Computed values

HfTi3Cu2 (P4mm), (110) surface, 6.3 Å film
functional: DFT (PBEsol)
calculated band gap: 0.00 eV

LuBiO4(001) surface (P2/c, #13), d_slab = 5.4 Å
functional: hybrid DFT (HSE06)
calculated band gap: 2.74 eV

InBiS2, (100) surface slab, ~12 Å thick, indexed on the ordered crystal's axes, outermost S replaced by Te
functional: DFT (PBEsol)
calculated band gap: 0.00 eV

SrCaAuAg, (110) surface slab, ~8 Å thick
functional: hybrid DFT (HSE06)
calculated band gap: 0.00 eV

Ta4Rh(110) surface (I4/m, #87), d_slab = 15.1 Å
functional: HSE12+SOC
calculated band gap: 0.00 eV

Pt2Ag3(101) surface (I4/mmm, #139), d_slab = 5.5 Å
functional: HSE12
calculated band gap: 0.00 eV

SrY2Ni4Ga2(010) surface (C2/m, #12), d_slab = 4.1 Å
functional: hybrid DFT (HSE06)
calculated band gap: 0.00 eV

TiCu3 (Pmmn)
functional: hybrid DFT (HSE06)
calculated band gap: 0.00 eV

Sc2Ru3Al(010) surface (Cmmm, #65), d_slab = 13.1 Å
functional: DFT (PBEsol)
calculated band gap: 0.00 eV

LaH2Br (C2/m)
functional: vdW-DF-cx
calculated band gap: 2.17 eV

Zr2Pd3NiAl2(11-20) surface (P3m1, #156), d_slab = 6.3 Å
functional: HISS
calculated band gap: 0.00 eV

Heusler NdCu2In(110) surface, d_slab = 4.7 Å
functional: TM
calculated band gap: 0.00 eV

Co2Se3 (R-3c)
functional: MS-PBEl
calculated band gap: 0.00 eV

HfTi3S8 (R-3m, #166)
functional: DFT (r2SCAN)
calculated band gap: 0.00 eV

Ti3C (Immm), (010) surface, 12.5 Å film
functional: hybrid DFT (HSE06)
calculated band gap: 0.00 eV

Mg2Pd3Zn4 (C2/m)
functional: hybrid DFT (HSE06)
calculated band gap: 0.00 eV

HfZrMoGe2 (Cmmm, #65)
functional: DFT (PBEsol)
calculated band gap: 0.00 eV

CdMg2ZnTe4 (Pmm2, #25)
functional: hybrid DFT (HSE06)
calculated band gap: 2.37 eV

NiCu2Al(100) surface (I-4m2, #119), d_slab = 9.1 Å
functional: DFT (PBEsol)
calculated band gap: 0.00 eV

SiP (R-3m), sheet, 1 layer
functional: HSE06+D3
calculated band gap: 2.47 eV
expt.: bulk SiP (Cmc21): band gap = 1.71 eV

RbMgAgTe2 (I-4m2), (100) surface, 9.0 Å film
functional: HISS+SOC
remark: doubtful: the cells may differ in a second way, such as a distortion that only some of them made, so their differences needn't come from the stated change
calculated band gap: 2.35 eV

GaAl2N3 (C2/m), (100) surface, 6.2 Å film
functional: DFT (PBEsol)
calculated band gap: 1.44 eV
expt.: GaAl2N3 (alloy, P63mc): band gap = 4.87 eV (film, optical transmittance and reflectance)

BaMgBiF(100) surface (P4/nmm, #129), d_slab = 11.6 Å
functional: PBEsol+D3
calculated band gap: 0.83 eV
expt.: bulk BaMgBiF (LaOAgS-type (1111) tetragonal, P4/nmm): band gap = 0.9 eV (powder, diffuse reflectance)

Ni2In3(11-20) surface (P-3m1, #164), d_slab = 6.5 Å
functional: HISS
calculated band gap: 0.00 eV

Sc5SbSe4 (Immm), (010) surface, 9.7 Å film
functional: r²SCAN+SOC
calculated band gap: 0.00 eV

Mg4Sc3TiRh4Pt4 (P-42m)
functional: hybrid DFT (HSE06)
calculated band gap: 0.00 eV

Li3AgLu4Te8 (P-3m1, #164)
functional: DFT (PBEsol)
calculated band gap: 0.62 eV

Al5P3As2 (Cm), (010) surface, 7.8 Å film
functional: hybrid DFT (HSE06)
calculated band gap: 1.96 eV

Ru4Rh3 (P63/m, #176)
functional: hybrid DFT (HSE06)
calculated band gap: 0.00 eV

Y5GeTe4(001) surface (I4/m, #87), d_slab = 9.0 Å
functional: DFT (PBEsol)
calculated band gap: 0.00 eV

AgCuF6 (R-3), (11-20) surface, 13.1 Å film
functional: DFT (PBEsol)
remark: doubtful
calculated band gap: 0.00 eV

BaAu2AgGa(100) surface (I-4m2, #119), d_slab = 4.4 Å
functional: DFT (r2SCAN)
calculated band gap: 0.00 eV